First-principles data

Formula  Symmetry  Case  Functional  Remark  Result  observed
ordered Nb0.5Ta0.5Ru2  Amm2  -  DFT-r2SCAN  -  D_calc 12.25 g/cm³; nearest-neighbor distance averaged over all atoms 2.567 Å; a-axis length 4.379 Å; b-axis length 3.131 Å; lattice parameter c 13.40 Å; Ta–neighbour distance averaged over the 8 closest atoms 2.655 Å  -
Zr2PSeS  P2/m  -  r2SCAN+D3(BJ)  -  D_calc 4.993 g/cm³; nearest-neighbor distance averaged over all atoms 2.601 Å; a-axis length 6.406 Å; b-axis length 3.702 Å; lattice parameter c 9.326 Å; conventional unit-cell parameter β 102.7 deg  -
ordered Zn0.75Hg0.25S0.75Se0.25  Amm2  -  DFT-HSE06  -  D_calc 5.359 g/cm³; nearest-neighbor distance averaged over all atoms 2.387 Å; a-axis length 3.961 Å; b-axis length 7.947 Å; lattice parameter c 11.26 Å; Zn–neighbour distance averaged over the 4 closest atoms 2.399 Å  -
beryllium manganese oxide BeMn3O6  R3  -  DFT-HSE06  -  D_calc 4.568 g/cm³; nearest-neighbor distance averaged over all atoms 1.749 Å; a-axis length 4.800 Å; lattice parameter c 14.74 Å; mean bond length between the Be site and its 6 nearest neighbours 2.160 Å  -
Sc2AlSiGe  Imm2  -  DFT-r2SCAN  -  D_calc 4.023 g/cm³; nearest-neighbor distance averaged over all atoms 2.607 Å; a-axis length 3.937 Å; b-axis length 8.076 Å; lattice parameter c 5.650 Å; mean bond length between the Sc site and its 8 nearest neighbours 2.909 Å  -
Y-Cu-Ir compound Y2CuIr  P4/mmm  -  DFT-PBEsol  -  D_calc 9.167 g/cm³; nearest-neighbor distance averaged over all atoms 2.944 Å; Ir–neighbour distance averaged over the 8 closest atoms 2.944 Å; Cu–neighbour distance averaged over the 8 closest atoms 2.944 Å  -
ScInN2  P4mm  -  DFT-HSE06  -  D_calc 6.539 g/cm³; nearest-neighbor distance averaged over all atoms 2.253 Å; a-axis length 3.228 Å; lattice parameter c 13.73 Å; mean bond length between the In site and its 6 nearest neighbours 2.295 Å  -
H4NiO2Br2  C2/m  -  DFT-PBEsol  -  D_calc 3.310 g/cm³; nearest-neighbor distance averaged over all atoms 1.389 Å; a-axis length 8.939 Å; b-axis length 8.508 Å; lattice parameter c 3.663 Å; conventional unit-cell parameter β 113.6 deg  -
Cu2GeS2Te  Cm  -  DFT-r2SCAN  -  D_calc 5.193 g/cm³; nearest-neighbor distance averaged over all atoms 2.323 Å; Cu–neighbour distance averaged over the 4 closest atoms 2.378 Å  -
ordered Ba0.5Sr0.5FeO3  Fm-3m  -  DFT-r2SCAN  -  D_calc 6.114 g/cm³; nearest-neighbor distance averaged over all atoms 2.105 Å; a-axis length 7.775 Å; Ba–neighbour distance averaged over the 12 closest atoms 2.749 Å; Sr–neighbour distance averaged over the 12 closest atoms 2.749 Å  -
KInSe2  P-3m1  -  DFT-r2SCAN  -  D_calc 4.724 g/cm³; nearest-neighbor distance averaged over all atoms 2.919 Å; a-axis length 4.056 Å; lattice parameter c 7.694 Å; mean bond length between the In site and its 6 nearest neighbours 2.792 Å  -
PbNbNO2  I4cm  -  DFT-HSE06  -  D_calc 8.149 g/cm³; nearest-neighbor distance averaged over all atoms 2.018 Å; a-axis length 5.507 Å; lattice parameter c 9.303 Å; mean bond length between the Pb site and its 8 nearest neighbours 2.744 Å  -
Li2SiS3  Cc  -  DFT-HSE06  -  D_calc 1.965 g/cm³; nearest-neighbor distance averaged over all atoms 2.199 Å; a-axis length 6.496 Å; lattice parameter c 6.227 Å; conventional unit-cell parameter β 103.7 deg; S–neighbour distance averaged over the 4 closest atoms 2.347 Å  Li2SiS3 (equilibrium orthorhombic, Cmc21): density = 1.97 g/cm³ (calculated from lattice parameters)
A15 niobium stannide  Pm-3n  +0.8% uniaxial strain along [001]  DFT-r2SCAN  -  D_calc 8.845 g/cm³; nearest-neighbor distance averaged over all atoms 2.702 Å; minimum first-shell distance around Nb 2.586 Å; largest Nb–ligand distance in the first coordination shell 3.284 Å; avg. transverse strain εT -0.399 %  unstrained Nb3Sn (Pm-3n): density = 8.91 g/cm³ (x-ray lattice parameters)
lanthanum nickel copper silicide LaNiCuSi  P-6m2  -  DFT-r2SCAN  -  D_calc 6.634 g/cm³; nearest-neighbor distance averaged over all atoms 2.518 Å; a-axis length 4.069 Å; lattice parameter c 10.10 Å; mean bond length between the La site and its 14 nearest neighbours 3.254 Å  -
rubidium silver oxide Rb3AgO2  Ibam  -  DFT-r2SCAN  -  D_calc 4.587 g/cm³; nearest-neighbor distance averaged over all atoms 2.435 Å; a-axis length 6.370 Å; b-axis length 12.43 Å; lattice parameter c 7.246 Å; mean bond length between the Rb site and its 4 nearest neighbours 2.911 Å  -
LuH2I  R-3m  -  r2SCAN+D3(BJ)  -  D_calc 7.606 g/cm³; nearest-neighbor distance averaged over all atoms 2.362 Å; a-axis length 3.751 Å; lattice parameter c 32.67 Å; mean bond length between the I site and its 7 nearest neighbours 3.079 Å  -
indium orthoniobate (InNbO4)  C2/m  -  DFT-r2SCAN  -  D_calc 5.252 g/cm³; nearest-neighbor distance averaged over all atoms 1.942 Å; a-axis length 13.27 Å; b-axis length 3.891 Å; lattice parameter c 6.973 Å; conventional unit-cell parameter β 107.3 deg  -
Ti-Ir-Hg-Al compound TiIrHgAl  F-43m  -  DFT-r2SCAN  -  D_calc 12.11 g/cm³; nearest-neighbor distance averaged over all atoms 2.751 Å; a-axis length 6.353 Å; mean bond length between the Hg site and its 8 nearest neighbours 2.751 Å  -
lanthanum mercury hafnium phosphide LaHgHfP3  P2_1/m  -  DFT-r2SCAN  -  D_calc 7.710 g/cm³; nearest-neighbor distance averaged over all atoms 2.604 Å; a-axis length 7.727 Å; b-axis length 3.826 Å; lattice parameter c 9.196 Å; conventional unit-cell parameter β 104.6 deg  -
calcium cadmium zinc telluride Ca2Cd2ZnTe5  R3m  -  DFT-HSE06  -  D_calc 4.472 g/cm³; nearest-neighbor distance averaged over all atoms 2.831 Å; a-axis length 4.681 Å; lattice parameter c 59.20 Å; mean bond length between the Ca site and its 4 nearest neighbours 3.020 Å  -
Ga4B3Sb7  R3m  -  DFT-r2SCAN  -  D_calc 5.723 g/cm³; nearest-neighbor distance averaged over all atoms 2.419 Å; a-axis length 4.068 Å; lattice parameter c 70.69 Å; mean first-shell distance ⟨R⟩ for the Sb site 2.480 Å  -
Li3POSe3  Cm  -  DFT-HSE06  -  D_calc 3.245 g/cm³; nearest-neighbor distance averaged over all atoms 1.967 Å; a-axis length 8.251 Å; b-axis length 8.163 Å; lattice parameter c 6.103 Å; conventional unit-cell parameter β 130.7 deg  -
vanadium molybdenum nitride VMoN  P4/nmm  -  DFT-r2SCAN  -  D_calc 8.088 g/cm³; nearest-neighbor distance averaged over all atoms 2.061 Å; a-axis length 2.902 Å; lattice parameter c 7.844 Å; mean bond length between the V site and its 5 nearest neighbours 2.071 Å  -
TiCoSi  Pnma  -  DFT-PBEsol  -  D_calc 5.910 g/cm³; nearest-neighbor distance averaged over all atoms 2.369 Å; a-axis length 6.056 Å; b-axis length 3.675 Å; lattice parameter c 6.812 Å; mean bond length between the Co site and its 12 nearest neighbours 2.592 Å  a = 6.1 Å (powder, Guinier X-ray diffraction, on the paper's own axes)
barium antimonide Ba2Sb  Fm-3m  -  DFT-r2SCAN  -  D_calc 4.690 g/cm³; nearest-neighbor distance averaged over all atoms 3.572 Å; a-axis length 8.249 Å; mean bond length between the Sb site and its 8 nearest neighbours 3.572 Å  Ba2Sb (La2Sb type, I4/mmm): density = 5.23 g/cm³ (X-ray diffraction)
ordered In0.5Ga0.5P  P3m1  -  DFT-r2SCAN  -  D_calc 4.455 g/cm³; nearest-neighbor distance averaged over all atoms 2.414 Å; a-axis length 4.002 Å; lattice parameter c 6.624 Å; mean bond length between the P site and its 4 nearest neighbours 2.464 Å  -
TaP2  P6/mmm  -  DFT-PBEsol  -  D_calc 9.412 g/cm³; nearest-neighbor distance averaged over all atoms 2.527 Å; a-axis length 4.145 Å; lattice parameter c 2.879 Å; mean bond length between the P site and its 3 nearest neighbours 2.393 Å  TaP2 (NbAs2 type, C2/m): density = 8.41 g/cm³
tin nickel antimonide SnNiSb  F-43m  -  DFT-r2SCAN  -  D_calc 7.919 g/cm³; nearest-neighbor distance averaged over all atoms 2.731 Å; a-axis length 6.307 Å; mean bond length between the Sn site and its 4 nearest neighbours 2.731 Å  -
bismuth chromite (BiCrO3)  R-3c  -  DFT-PBEsol  not the ground state  D_calc 9.017 g/cm³; nearest-neighbor distance averaged over all atoms 2.043 Å; a-axis length 5.523 Å; lattice parameter c 12.92 Å; mean bond length between the Bi site and its 3 nearest neighbours 2.331 Å  BiCrO3 (perovskite, C2/c): density = 8.715 g/cm³ (from unit-cell volume)
iridium silicide IrSi2  P-62m  -  DFT-PBEsol  -  D_calc 10.10 g/cm³; nearest-neighbor distance averaged over all atoms 2.521 Å; a-axis length 6.908 Å; lattice parameter c 2.965 Å; mean first-shell distance ⟨R⟩ for the Si site 2.728 Å  -
Zr-Sn compound Zr2Sn  I4/mmm  -  DFT-r2SCAN  -  D_calc 7.407 g/cm³; nearest-neighbor distance averaged over all atoms 3.073 Å; a-axis length 3.728 Å; lattice parameter c 9.715 Å; mean bond length between the Zr site and its 14 nearest neighbours 3.299 Å  -